Q: What does HSE06 give for VRu2Zn(110) surface (Fm-3m) (4.2 Å film)?
A: The density of states within about 0.2 eV of the Fermi level is 0.614 states/eV per atom.

Task: estimate the MS-PBEl result for the (101) surface of MgTa4Rh5 (P4/mmm) (11.4 Å film).
Answer: work function 3.99 eV

Q: What does PBEsol give for L12 TaCo3?
A: The volume is 11.5 Å³/atom.
In experiments on it, the volume is 12.36 Å³/atom (diffraction).

Task: estimate the HSE12s result for Ti3Nb3Si4 (Amm2).
Answer: density of states within about 0.4 eV of the Fermi level 0.273 states/eV per atom

Task: estimate the PBEsol result for Cu incorporated on the Mg sublattice in double perovskite MgLa2GeO6 (1 in 4).
Answer: substitution energy 5.31 eV

Task: estimate the PBEsol result for Cl incorporated on the O sublattice in Mg3ZnO4 (P-43m) (1 in 16).
Answer: substitution energy 3.48 eV

Q: What does rVV10 give for the (10-10) surface of Nb4Mo3Ru2 (P-3m1) (7.7 Å film) (remark: doubtful)?
A: The density of states within about 0.2 eV of the Fermi level is 0.958 states/eV per atom.

Q: What does vdW-DF3-opt1 give for Sr3Pd3Si (P-1)?
A: The density of states within about 0.4 eV of the Fermi level is 0.473 states/eV per atom.

Task: estimate the HISS result for the (100) surface of Hf2WTiO8 (Cmm2) (10.0 Å film).
Answer: largest spin moment on one atom 0.959 μB

Task: estimate the HLE16 result for KLiPdCl6 (P312).
Answer: mean electronic relative permittivity 3.087 and long-wavelength refractive index (mean over directions) 1.757

Q: What does PBEsol give for a (110) film of Au8Sb (about 13 Å thick, with Cu for the outermost Au)?
A: The mean distance to the nearest neighbour is 2.634 Å, the height between the outermost atoms is 9.745 Å and the distance from a replaced site to the nearest atom of the rest of the film is 2.553 Å.

Q: What does PBEsol give for Mg substituting for Ag (site 4 of 5) in Ag5CuAl4 (Pm) (1 in 20)?
A: The substitution energy is 0.07 eV.

Task: estimate the HSEsol result for Hf4TiSSe9 (Cm).
Answer: calculated band gap 0.80 eV

Q: What does LDA give for CsClF2 (Pnnm) (remark: doubtful)?
A: The mean electron mass is 2.51 m_e.

Task: estimate the r²SCAN result for BaCuBiAs(100) surface (P4/nmm) (6.5 Å film) (remark: doubtful: it includes the strain energy of another functional's geometry).
Answer: surface energy 0.68 J/m2

Task: estimate the r²SCAN result for Zr incorporated on the La sublattice (8-fold site) in LaTaN2O (Pmc21) (1 in 8).
Answer: calculated widest gap near the Fermi level 1.412 eV and calculated gap between filled and empty levels 0.000 eV
As measured, undoped LaTaN2O (perovskite) has an optical gap of 2.0 eV (powder, 298 K, diffuse reflectance onset).

Q: What does r²SCAN+rVV10 give for YNi6Ge6(10-11) surface (P6/mmm) (7.7 Å film) (remark: doubtful: it includes the strain energy of another functional's geometry)?
A: The surface energy is 1.51 J/m2.

Task: estimate the r²SCAN result for the (010) surface of BaPtZn3 (Cmc21) (18.0 Å film) (remark: doubtful: the cells may differ in a second way, such as a distortion that only some of them made, so their differences needn't come from the stated change).
Answer: distance between the film's outermost nuclei 17.12 Å

Task: estimate the PBEsol result for the (100) surface of TaRh2Ni (I4/mmm) (5.8 Å film).
Answer: density of states within about 0.2 eV of the Fermi level 0.908 states/eV per atom

Q: What does PET-MAD-S 1.6 (machine-learned potential) give for S incorporated on the Se sublattice (site 7 of 7) in Pt3ZrTeSe7 (P3m1) (1 in 21) (remark: doubtful: it includes the strain energy of another functional's geometry)?
A: The substitution energy is 0.02 eV.

Q: What does HSE06 give for SrIrGe3(100) surface (I4mm) (6.7 Å film)?
A: The work function is 3.86 eV.

Q: What does r²SCAN+rVV10 give for a sheet of IrNi3Se8 (P-3m1) (1 layer)?
A: The energy of formation is -0.21 eV/atom.

Q: What does HSE06 give for CmAs(001) surface (Fm-3m) (11.6 Å film)?
A: The work function is 3.90 eV.

Task: estimate the PBEsol result for a neutral Ba self-interstitial in Ba2SrBr6 (P31m) (27-atom cell, from the pure elements) (remark: doubtful).
Answer: defect formation energy 2.35 eV

Task: estimate the PBEsol result for Zn incorporated on the Pd sublattice in L12 FePd3 (Pm-3m) (1 in 24).
Answer: substitution energy -0.61 eV

Q: What does vdW-DF3-opt1 give for an atomically thin sheet of Ge2SbS3 (P21/m) (2 layers)?
A: The density of states within about 0.2 eV of the Fermi level is 0.167 states/eV per atom.

Q: What does LDA give for Bi incorporated on the Te sublattice (next to 1 In and 2 Sc) in ScInTe3 (Cc) (1 in 18)?
A: The calculated gap between filled and empty levels is 0.000 eV.

Task: estimate the mBEEF result for K2CdPbO4 (P2/m).
Answer: volume 15.8 Å³/atom

Q: What does HSE06 give for a neutral W-site vacancy (site 2 of 2) in Ta2W3C5 (Amm2) (30-atom cell, from the pure elements) (remark: doubtful: it includes the strain energy of another functional's geometry)?
A: The defect formation energy is 5.52 eV.

Task: estimate the PBEsol result for Fe3Pt(0001) surface (P63/mmc) (14.9 Å film).
Answer: density of states within about 0.2 eV of the Fermi level 1.195 states/eV per atom, spin polarisation near the Fermi level -42.92 % and largest spin moment on one atom 2.821 μB

Q: What does v2-sregTM give for a neutral Pd-site vacancy in PdNF (P-1) (36-atom cell)?
A: The density of states within about 0.4 eV of the Fermi level is 0.231 states/eV per atom.

Q: What does r²SCAN give for Fr2MoOCl5(100) surface (I4mm) (3.6 Å film)?
A: The net moment is 0.11 μB/atom.